[PET-OMat-S (machine-learned potential)] Ga7Te10 (R32): E_f = -0.34 eV atom⁻¹; vs measured: formation enthalpy = -0.584 eV per atom (relying on a tabulated enthalpy of Ga₂Te₃, at 298 K, by the electromotive force method)
[PET-OMat-S (machine-learned potential)] Fe3NiSb3As5 (Pm): E_f = -0.13 eV atom⁻¹
[SevenNet-l3i5 (machine-learned potential)] Zr2Ni8AgGa (R3m): bulk modulus B0 = 194 GPa
[rev-vdW-DF2] InGaSe2 (R3m), +4.5% uniaxial strain along [1-100], other dimensions held: min. optical phonon freq. at Γ (imag. as negative) = 42.68 cm^-1
[CHGNet 0.3.0 (machine-learned potential)] ordered Hf0.75Zr0.25Se2, two-dimensional structure, under an in-plane biaxial strain of +2.25%: E_strained − E_unstrained = 3.975 meV per atom, mean in-plane stress (σxx + σyy)/2 (negative in compression) = 0.698 N/m
[PBE+rVV10L] InSe (P63/mmc): average volume per atom = 25.6 Å³/atom
[r²SCAN] LuBiAl2O6 (Fm-3m), at a pressure of 9 GPa: average volume per atom = 9.8 Å³/atom
[WC] Sr2NCl (R-3m), (0001) biaxial strain, ε∥ = -4.5%, ε⊥ = 0: calculated band gap = 1.69 eV
[PBE+U] LiCr8O13 (R-3): average volume per atom = 11.1 Å³/atom
[GGA-PBEsol] Cs2HfTiBr6 (P-3m1): a-axis lattice constant = 7.830 Å, c-axis length = 5.774 Å, ρ_calc = 5.263 g cm⁻³, mean nearest-neighbor separation = 2.883 Å
[r²SCAN] SnZrSe4 (I-4), (001) biaxial strain, ε∥ = +3%, ε⊥ = 0: mean nearest-neighbor separation = 2.551 Å, distance from selenium to the closest atom in its first coordination shell = 2.550 Å, d_max from Se to its first coordination shell = 2.555 Å
[revPBE] ordered Nb0.4Ta0.6C (R3m): E_f = -0.15 eV atom⁻¹
[GGA-PBE] VWCAs (R3m): average volume per atom = 12.9 Å³/atom
[GGA-PBE] AuBi3 (P4/mmm): DOS within ~0.2 eV of EF = 0.470 states/eV per atom, Fermi velocity averaged over the Fermi surface = 10.87 10⁵ m/s
[GGA-PBEsol] ordered Ge0.25Si0.75 (Pmm2), at a pressure of 1 GPa (remark: doubtful): conduction-band effective mass = 0.33 m₀
[r2SCAN+D3(BJ)] WMoS2Te2 (Cm): directional harmonic mean hole mass ⟨1/mh*⟩⁻¹ = 1.339 m₀
[r²SCAN] cubic perovskite AgNbO3: a-axis lattice constant = 3.961 Å, ρ_calc = 6.647 g cm⁻³, mean nearest-neighbor separation = 2.145 Å, smallest separation between any silver atom and another atom = 2.801 Å; vs measured: a = 3.96 Å (cubic Pm-3m, 903 K); AgNbO3 (phase not stated): density = 6.8 g/cm³ (theoretical (X-ray) density)
[GGA-PBEsol] wurtzite ZnTe: bulk modulus B0 = 51 GPa; vs measured: ZnTe (F-43m): bulk modulus = 51 GPa
[PBE+D3(BJ)] NiClI (R3m), at a pressure of 4 GPa: a-axis lattice constant = 3.602 Å, c-axis length = 17.02 Å, ρ_calc = 5.756 g cm⁻³, mean nearest-neighbor separation = 2.486 Å, distance from iodine to the closest atom in its first coordination shell = 2.614 Å, d_max from I to its first coordination shell = 2.614 Å
[GGA-PBE] Ni2CuSn (Fm-3m): a-axis lattice constant = 5.993 Å, ρ_calc = 9.246 g cm⁻³, mean nearest-neighbor separation = 2.595 Å, distance from copper to the closest atom in its first coordination shell = 2.595 Å, d_max from Cu to its first coordination shell = 2.595 Å; vs measured: a = 5.934 Å (D0_3)
[PBE+D3] CaHgBi (F-43m) (remark: without LO-TO splitting): highest-frequency Γ mode without LO–TO splitting = 138 cm^-1
[r²SCAN] Pb2ZnSeTe2 (P3m1), at a pressure of 1.5 GPa: calculated band gap = 0.29 eV
[GGA-PBEsol] LiZnAlF6 (P312): min. optical phonon freq. at Γ (imag. as negative) = 143.7 cm^-1, mean high-frequency relative permittivity = 2.252, directionally averaged long-wavelength refractive index = 1.501, Δn (ne − no) = 0.000
[GGA-PBEsol] LiAg3 (P63/mmc), (0001) biaxial strain, ε = +1%: (0001) out-of-plane strain = -0.942 %